Task: estimate the DFT (LDA) result for In3GaSe4 in No. 121 (-0.5% isotropic strain within the (001) plane) (remark: without LO-TO splitting).
Answer: ω_max(Γ) 255 cm^-1

Task: estimate the DFT (r2SCAN) result for Ca3BN3 in No. 123.
Answer: atomic volume 14.6 Å^3/atom
In experiments on it, the volume is 14.78 Å³/atom (diffraction).

Q: What does r²SCAN+rVV10 give for Cr2OSeI2 in Pmm2 (on the lattice of Cr2OSI2)?
A: The net spin moment is 1.00 μB/atom.

Task: estimate the r²SCAN+rVV10 result for cubic LaCoO3 in Pm-3m (at 2.5 GPa).
Answer: density of electronic states g(E) within roughly 0.2 eV on either side of the Fermi level 0.816 states/eV per atom and degree of spin polarisation around E_F -80.86 %

Task: estimate the DFT-PBEsol result for WPO5 in No. 62 (+1% isotropic strain within the (001) plane).
Answer: atomic volume 14.3 Å^3/atom
When unstrained WPO5 (Pna21) is measured, the volume is 13.67 Å³/atom (diffraction).

Task: estimate the DFT (LDA) result for Pt4Zn3Sn3 in No. 10 (remark: doubtful: it includes the strain energy of another functional's geometry).
Answer: E_f -0.38 eV/atom

Task: estimate the DFT-PBEsol result for NbP in No. 109 (-1% isotropic strain within the (001) plane).
Answer: strain along the (001) plane normal 1.040 %

Task: estimate the RPBE result for Pt2BC2 in No. 139.
Answer: density of electronic states g(E) within roughly 0.2 eV on either side of the Fermi level 0.425 states/eV per atom